## CoRhAs in #62, +2.4% strain applied along the [010] axis
DFT-PBE results
cell volume per atom: 13.3 Å³/atom
expt.: unstrained CoRhAs (Pnma): volume 12.99 Å³/atom (diffraction)

## cubic BaSi2 in P4132
DFT-PBE results
cell volume per atom: 25.7 Å³/atom
expt.: BaSi2 (P-3m1): volume 25.20 Å³/atom (diffraction)

## PtS<sub>2</sub> in #164, +2% isotropic strain within the (0001) plane
r2SCAN+rVV10 results
remark: doubtful: it relaxed to a cell whose proportions differ from the given one's by over 8%
cell volume per atom: 18.6 Å³/atom
expt.: unstrained PtS2 (P-3m1): volume 18.26 Å³/atom (diffraction)

## SnTiCa<sub>2</sub>O<sub>6</sub> in #123
AM05 results
cell volume per atom: 12.4 Å³/atom

## ZrSiC<sub>2</sub> in #6
DFT-PBE results
cell volume per atom: 12.7 Å³/atom

## ordered CoGe<sub>0.25</sub>Si<sub>0.75</sub> in #146
DFT-PBE results
cell volume per atom: 11.3 Å³/atom

## orthorhombic ZnGeN<sub>2</sub>
MACE-MPA-0 (machine-learned potential) results
cell volume per atom: 11.8 Å³/atom
expt.: volume 11.40 Å³/atom (diffraction)

## ordered In<sub>0.6</sub>Ga<sub>0.4</sub>P in #119, -1.2% strain applied along the [100] axis
PET-MAD-S 1.6 (machine-learned potential) results
cell volume per atom: 23.3 Å³/atom

## ordered Ta<sub>0.5</sub>Nb<sub>0.5</sub>Al<sub>3</sub> in #12, +2.4% isotropic strain within the (001) plane
DFT-PBEsol results
cell volume per atom: 16.2 Å³/atom

## PtZrS<sub>4</sub> in #12
PBE+D3(BJ) results
cell volume per atom: 20.1 Å³/atom

## Sb in #221
DFT-PBE results
cell volume per atom: 30.8 Å³/atom
expt.: volume 31.55 Å³/atom (diffraction)

## ordered Hf<sub>0.125</sub>Ti<sub>0.875</sub>Si<sub>0.875</sub>Ge<sub>0.125</sub> in #6, +4.5% isotropic strain within the (001) plane
DFT-PBEsol results
cell volume per atom: 15.9 Å³/atom

## Cu<sub>4</sub>RbTe<sub>3</sub> in #123
DFT-r2SCAN results
cell volume per atom: 24.0 Å³/atom

## PtMn<sub>3</sub>F<sub>8</sub> in #111
DFT-PBEsol results
cell volume per atom: 12.1 Å³/atom

## TiSi2O6 in C2, +0.5% biaxial strain in the (100) plane
DFT-PBEsol results
cell volume per atom: 14.9 Å³/atom

## PdCoFe<sub>2</sub> in #123
PET-OMat-S (machine-learned potential) results
cell volume per atom: 12.7 Å³/atom